Computed values

When InS (Pnnm) is measured, the smallest direct gap is 2.44 eV (single crystal, 300 K, optical measurements). At the GW (G₀W₀@PBE) level, InS [C2/m] shows a computed smallest direct gap of 2.028 eV.

According to revTPSS, IrPt3Ge2Si2 [Pm] (remark: doubtful: it includes the strain energy of another functional's geometry) has a formation energy of -0.6 eV per atom.

At the SevenNet-0 (machine-learned potential) level, RhIn3 [P42/mnm] shows a formation energy of -0.3 eV per atom.

According to PBE+U, Ni5Fe2Li5O12 [C2] has a formation energy of -1.6 eV per atom.

According to DFT-PBEsol, a 2D sheet of MnPS3 (remark: not the ground state) has a mean distance to the nearest neighbour of 2.146 Å, a height between the outermost atoms of 3.193 Å, a lattice constant a of 5.953 Å and a mean distance from the Mn site to its 6 nearest neighbours of 2.547 Å.

According to PBE+D3(BJ), GaRb3P2 [C2/c] has a computed smallest direct gap of 1.182 eV.

At the PBE+D3(BJ) level, In3Se2S [Cm] (biaxial ε∥ = -1.5%, (001) plane) shows a computed band gap of 0.7 eV.

At the DFT-PBE level, GaZnTi4C2 [P-6m2] shows a volume of 14 Å³ per atom.

Experiment gives MnSe2 (pyrite, Pa-3) an ordered moment of 5 μB (for Mn). At the DFT-PBEsol level, MnSe2 [Pa-3] (remark: not the ground state) shows a density of states within about 0.4 eV of the Fermi level of 0.735 states/eV per atom, a spin polarisation near the Fermi level of -86.81 % and a largest spin moment on one atom of 1.113 μB.

According to EAM (force field), Ni3Pt2Co3 [P-4m2] has a lowest optical phonon at the zone centre (negative if imaginary) of 91.50 cm⁻¹.

At the DFT-PBE level, Ni3CoFe4 [I4/mmm] (+3% [001] uniaxial strain) shows a net magnetic moment of 1.7 μB per atom.

At the PET-MAD-S 1.6 (machine-learned potential) level, Ta4NbP5 [P-6m2] (remark: without LO-TO splitting) shows a highest zone-center phonon frequency of 417 cm⁻¹.